DFT-PBEsol gives Mg2Cd2SSeTe2 (Pmm2) (+1% biaxial strain in the (001) plane) a calculated Eg of 1.06 eV.
DFT-PBE gives FeRbTe2 (C2/c) a shortest Rb–neighbor distance in the first coordination shell of 3.756 Å and a maximum distance from Rb to its first-shell neighbors of 3.957 Å.
DFT-PBE predicts that NiCo7Fe8 (P4/mmm) (at 3 GPa) (remark: doubtful) has a total magnetic moment per atom of 2.22 μB/atom.
LAK predicts that SnAl2BaO6 (P4/mmm) (remark: doubtful: it includes the strain energy of another functional's geometry) has a formation enthalpy of -2.47 eV/atom.
DFT-PBEsol gives rock-salt LaAs (Fm-3m) (-3% biaxial strain in the (001) plane) (remark: doubtful) a density of states within about 0.2 eV of the Fermi energy of 0.133 states/eV per atom.
DFT-PBE gives TiBaO3 (Amm2) (-1% biaxial strain in the (001) plane) an energy difference ΔE with respect to the unstrained lattice of 2.832 meV per atom and a mean in-plane stress (negative in compression) of -3.160 GPa.
DFT-PBE predicts that GeSi5C6 (P3m1) has a hole eff. mass (directional harmonic avg.) of 0.595 mₑ.
DFT-r2SCAN predicts that Na2S (Pnma) (remark: doubtful: it includes the strain energy of another functional's geometry) has a formation enthalpy of -1.25 eV/atom. Measurements on Na2S (Fm-3m) find a formation enthalpy of -364.8 kJ/mol (298 K).
DFT-PBE predicts that Fe10Si6C (P-31m) has a total magnetic moment per atom of 0.79 μB/atom.
DFT-PBEsol gives Sn4Ni3Co3S4 (Cm) (+1.6% biaxial strain in the (001) plane) a cell length a of 9.363 Å, a cell length b of 5.408 Å, a unit-cell parameter c of 9.181 Å, a crystallographic density Dx of 7.282 g/cm^3, an average distance from each atom to its closest neighbor of 2.290 Å and a shortest Ni–neighbor distance in the first coordination shell of 2.153 Å.
DFT-PBE gives Sc2Mn4Al3C3 (Cmcm) a total magnetic moment per atom of 0.00 μB/atom.
MACE-MPA-0 (machine-learned potential) predicts that AlGa2InO6 (Cm) (+0.5% biaxial strain in the (001) plane) has an energy difference ΔE with respect to the unstrained lattice of 0.513 meV per atom and a mean in-plane stress (negative in compression) of 1.423 GPa.
DFT-PBEsol predicts that BiMgRb (P4/nmm) (on the lattice of KMgBi) has a K0 of 28 GPa.
DFT-PBE predicts that spinel Zr3N4 has a calculated Eg of 0.58 eV. When Zr3N4 (phase not stated) is measured, the band gap is 2.2 eV (approximate value).
DFT-PBEsol predicts that a 2D sheet of CoZn3Br8 has a total magnetic moment per atom of 0.25 μB/atom.
DFT-PBE predicts that TiZrO4 (P2/c) (+2% biaxial strain in the (010) plane, other dimensions held) has an energy difference ΔE with respect to the unstrained lattice of 11.64 meV per atom and a mean in-plane stress (negative in compression) of 6.826 GPa.
DFT-PBE predicts that ZnCdSeTe (P3m1) has a formation enthalpy of -0.55 eV/atom.
PBE+D3(BJ) predicts that BAlAsSb (Pmm2) has a formation enthalpy of 0.19 eV/atom.
PBE+D3(BJ) predicts that Hf2P3I3 (Pm) (-2% biaxial strain in the (001) plane) has a maximum distance from P to its first-shell neighbors of 2.208 Å and a strain along the (001) plane normal of 1.195 %.
HSE06@PBE predicts that KLiTa2O6 (R3) (at 9 GPa) has a calculated direct band gap of 4.864 eV.
DFT-PBE predicts that TiHfPb2O6 (P4mm) has a minimum optical phonon frequency ω_min at the Γ point (imaginary modes negative) of 44.08 cm⁻¹.
SevenNet-l3i5 (machine-learned potential) predicts that Ni3Co2Si10 (R-3m) has a formation enthalpy of -0.43 eV/atom.
PBE+D3(BJ) predicts that VS2 (R3m) has a mean atomic volume of 16.2 A^3/atom.
WC predicts that antiferrodistortive TiSrO3 has a calculated Eg of 1.91 eV. Experimentally, it has a band gap of 3.22 eV (perovskite, single crystal, 8 K, photoluminescence).
DFT-r2SCAN gives MnBaSb2 (I4/mmm) a mean atomic volume of 31.0 A^3/atom. As measured, it has a volume of 31.22 Å³/atom (diffraction).
DFT-PBE predicts that NbLiSO (Pmm2) (-2.4% uniaxial strain along [100]) has a cell length a of 3.136 Å, a cell length b of 3.725 Å, a unit-cell parameter c of 5.191 Å, a crystallographic density Dx of 4.050 g/cm^3, an average distance from each atom to its closest neighbor of 2.073 Å and a shortest S–neighbor distance in the first coordination shell of 2.387 Å.
DFT-r2SCAN gives a 2D sheet of ReMoNb2SeS7 (+3% biaxial strain in its plane) (remark: doubtful) a workfunction of 5.65 eV.
DFT-r2SCAN gives a 2D sheet of Ti3Se5S (+1.5% biaxial strain in its plane) a density of states within about 0.2 eV of the Fermi energy of 0.125 states/eV per atom.
DFT-PBE gives sudburyite (PdSb) (P63/mmc) (started as P63/mmc) a formation enthalpy of -0.43 eV/atom.
mBJ predicts that Sn3SiO8 (R-3) has a calculated Eg of 2.62 eV.
DFT-PBEsol predicts that NbTaSc2O8 (P2) has a K0 of 179 GPa.
PBE+D3(BJ) gives 2H-SiC (started as wurtzite) a mean atomic volume of 10.4 A^3/atom. Experiment gives SiC (P63mc) a volume of 10.34 Å³/atom (diffraction).